{"formula": "Pb3ZrTi2O9", "sg": "P4mm", "xc": "GGA-PBE", "unit-cell parameter a [Å]": 3.916, "cell length c [Å]": 14.13, "density ρ [g/cm^3]": 7.298, "average nearest-neighbor distance [Å]": 2.034, "shortest Pb nearest-neighbour distance [Å]": 2.491, "maximum distance from Pb to its first-shell neighbors [Å]": 2.515}
{"formula": "ordered Mo0.5W0.5Te2", "sg": "P-6m2", "xc": "rVV10", "unit-cell parameter a [Å]": 3.598, "cell length c [Å]": 14.24, "density ρ [g/cm^3]": 8.219, "average nearest-neighbor distance [Å]": 2.767}
{"formula": "LaYAl2O6", "sg": "R32", "case": "+2.4% (0001) biaxial strain", "xc": "GGA-PBEsol", "unit-cell parameter a [Å]": 5.437, "cell length c [Å]": 12.71, "density ρ [g/cm^3]": 5.786, "average nearest-neighbor distance [Å]": 2.011, "shortest La nearest-neighbour distance [Å]": 2.416, "maximum distance from La to its first-shell neighbors [Å]": 2.416}
{"formula": "Rb2SrGeI6", "sg": "P4/mmm", "case": "at 1.5 GPa", "xc": "GGA-PBE", "unit-cell parameter a [Å]": 6.080, "cell length c [Å]": 12.11, "density ρ [g/cm^3]": 4.052, "average nearest-neighbor distance [Å]": 3.215, "mean distance d_avg of the 12 nearest atoms from the Rb site [Å]": 4.295}
{"formula": "InGa2Al2P5", "sg": "R3m", "xc": "GGA-PBEsol", "unit-cell parameter a [Å]": 3.913, "cell length c [Å]": 48.08, "density ρ [g/cm^3]": 3.618, "average nearest-neighbor distance [Å]": 2.374, "shortest P nearest-neighbour distance [Å]": 2.351, "maximum distance from P to its first-shell neighbors [Å]": 2.534}
{"formula": "TaNbP2", "sg": "Pmm2", "xc": "GGA-PBE", "unit-cell parameter a [Å]": 3.325, "b-axis lattice constant [Å]": 3.336, "cell length c [Å]": 5.758, "density ρ [g/cm^3]": 8.731, "average nearest-neighbor distance [Å]": 2.542, "shortest Ta nearest-neighbour distance [Å]": 2.541}
{"formula": "TaNO", "sg": "C2/m", "case": "-1.5% uniaxial strain along [010]", "xc": "GGA-PBEsol", "unit-cell parameter a [Å]": 13.15, "b-axis lattice constant [Å]": 3.808, "cell length c [Å]": 6.717, "density ρ [g/cm^3]": 8.749, "average nearest-neighbor distance [Å]": 1.942, "shortest Ta nearest-neighbour distance [Å]": 1.910, "measured": "TaNO (C2/m): a = 12.931, b = 3.874, c = 6.698 Å (powder X-ray diffraction, on the paper's own axes)"}
{"formula": "Ca2CuO2Cl2", "sg": "I4/mmm", "case": "+1% (001) biaxial strain", "xc": "DFT-LDA", "unit-cell parameter a [Å]": 3.821, "cell length c [Å]": 14.36, "density ρ [g/cm^3]": 3.907, "average nearest-neighbor distance [Å]": 2.278, "shortest Cu nearest-neighbour distance [Å]": 1.910, "maximum distance from Cu to its first-shell neighbors [Å]": 1.910, "measured": "unstrained Ca2CuO2Cl2 (I4/mmm): a = 3.866, c = 14.975 Å (diffraction)"}
{"formula": "ZrTa2C3", "sg": "P-3m1", "case": "+2.4% biaxial strain in the (0001) plane", "xc": "r2SCAN meta-GGA", "unit-cell parameter a [Å]": 3.290, "cell length c [Å]": 15.51, "density ρ [g/cm^3]": 11.18, "average nearest-neighbor distance [Å]": 2.286, "shortest Zr nearest-neighbour distance [Å]": 2.338, "maximum distance from Zr to its first-shell neighbors [Å]": 2.355}
{"formula": "In2GaAl4P7", "sg": "Imm2", "xc": "GGA-PBE", "unit-cell parameter a [Å]": 3.977, "b-axis lattice constant [Å]": 27.86, "cell length c [Å]": 5.635, "density ρ [g/cm^3]": 3.320, "average nearest-neighbor distance [Å]": 2.407}
{"formula": "Ta2NbW2C5", "sg": "C2/m", "case": "+1.5% uniaxial strain along [001]", "xc": "r2SCAN meta-GGA", "unit-cell parameter a [Å]": 10.40, "b-axis lattice constant [Å]": 3.115, "cell length c [Å]": 7.780, "density ρ [g/cm^3]": 13.38, "average nearest-neighbor distance [Å]": 2.183, "shortest W nearest-neighbour distance [Å]": 2.145}
{"formula": "Ta5Nb2Ru7", "sg": "P4/mmm", "case": "+4.5% biaxial strain in the (001) plane", "xc": "GGA-PBEsol", "unit-cell parameter a [Å]": 3.158, "cell length c [Å]": 21.58, "density ρ [g/cm^3]": 13.87, "average nearest-neighbor distance [Å]": 2.699, "shortest Ta nearest-neighbour distance [Å]": 2.682, "maximum distance from Ta to its first-shell neighbors [Å]": 3.158}
{"formula": "ZrWO5", "sg": "Pmn21", "xc": "GGA-PBEsol", "unit-cell parameter a [Å]": 3.839, "b-axis lattice constant [Å]": 3.906, "cell length c [Å]": 13.39, "density ρ [g/cm^3]": 5.872, "average nearest-neighbor distance [Å]": 1.896}
{"formula": "MoPt2", "sg": "Immm", "case": "+2.4% (001) biaxial strain", "xc": "GGA-PBE", "unit-cell parameter a [Å]": 2.846, "b-axis lattice constant [Å]": 4.068, "cell length c [Å]": 8.236, "density ρ [g/cm^3]": 16.93, "average nearest-neighbor distance [Å]": 2.727, "shortest Pt nearest-neighbour distance [Å]": 2.708, "measured": "MoPt2 (Immm): a = 2.748, b = 3.915, c = 8.238 Å (diffraction, on the paper's own axes)"}
{"formula": "LaScTa2O8", "sg": "Cm", "case": "+2% strain applied along the [100] axis", "xc": "GGA-PBEsol", "unit-cell parameter a [Å]": 15.26, "b-axis lattice constant [Å]": 3.883, "cell length c [Å]": 5.467, "density ρ [g/cm^3]": 6.923, "average nearest-neighbor distance [Å]": 1.984, "shortest Ta nearest-neighbour distance [Å]": 1.836}
{"formula": "CrCl2", "sg": "Pnn2", "case": "-1.6% (001) biaxial strain", "xc": "GGA-PBEsol", "unit-cell parameter a [Å]": 5.849, "b-axis lattice constant [Å]": 6.349, "cell length c [Å]": 3.387, "density ρ [g/cm^3]": 3.245, "average nearest-neighbor distance [Å]": 2.340, "shortest Cl nearest-neighbour distance [Å]": 2.340, "measured": "unstrained CrCl2 (Pnnm): density = 2.88 g/cm³ (298 K)"}
{"formula": "NiMoAl10", "sg": "P312", "case": "-1.5% (0001) biaxial strain", "xc": "GGA-PBE", "unit-cell parameter a [Å]": 4.803, "cell length c [Å]": 9.063, "density ρ [g/cm^3]": 3.893, "average nearest-neighbor distance [Å]": 2.749, "shortest Ni nearest-neighbour distance [Å]": 2.749, "maximum distance from Ni to its first-shell neighbors [Å]": 2.773}
{"formula": "Ti5Te2Se2", "sg": "C2/m", "case": "-1.2% biaxial strain in the (100) plane", "xc": "GGA-PBEsol", "unit-cell parameter a [Å]": 13.78, "b-axis lattice constant [Å]": 3.497, "cell length c [Å]": 9.434, "density ρ [g/cm^3]": 6.462, "average nearest-neighbor distance [Å]": 2.609, "shortest Te nearest-neighbour distance [Å]": 2.750}
{"formula": "KBiHf2O6", "sg": "Pmm2", "case": "+1.5% strain applied along the [100] axis", "xc": "GGA-PBEsol", "unit-cell parameter a [Å]": 4.129, "b-axis lattice constant [Å]": 8.226, "cell length c [Å]": 4.124, "density ρ [g/cm^3]": 8.311, "average nearest-neighbor distance [Å]": 2.141, "shortest O nearest-neighbour distance [Å]": 1.989}
{"formula": "DyLaCr10", "sg": "Immm", "xc": "GGA-PBE", "unit-cell parameter a [Å]": 5.568, "b-axis lattice constant [Å]": 7.266, "cell length c [Å]": 9.656}
{"formula": "ordered Mg0.25Zn0.75O", "sg": "Cm", "xc": "r2SCAN meta-GGA", "unit-cell parameter a [Å]": 11.80, "b-axis lattice constant [Å]": 3.255, "cell length c [Å]": 5.615, "density ρ [g/cm^3]": 4.982, "average nearest-neighbor distance [Å]": 1.968, "conventional-cell β [°]": 118.4}
{"formula": "Cu6GaPb", "sg": "Pmm2", "case": "-3% uniaxial strain along [100]", "xc": "GGA-PBEsol", "unit-cell parameter a [Å]": 4.086, "b-axis lattice constant [Å]": 5.686, "cell length c [Å]": 4.667, "density ρ [g/cm^3]": 10.08, "average nearest-neighbor distance [Å]": 2.540, "shortest Ga nearest-neighbour distance [Å]": 2.538}
{"formula": "Cr2OTeI2", "sg": "Pmm2", "xc": "r2SCAN+rVV10", "unit-cell parameter a [Å]": 3.503, "b-axis lattice constant [Å]": 5.222, "cell length c [Å]": 8.400, "density ρ [g/cm^3]": 5.418, "average nearest-neighbor distance [Å]": 2.480}
{"formula": "CoRu", "sg": "Cmmm", "case": "at 6 gigapascals", "xc": "GGA-PBEsol", "unit-cell parameter a [Å]": 2.682, "b-axis lattice constant [Å]": 4.299, "cell length c [Å]": 4.207, "density ρ [g/cm^3]": 10.96, "average nearest-neighbor distance [Å]": 2.495, "mean distance d_avg of the 8 nearest atoms from the Ru site [Å]": 2.514}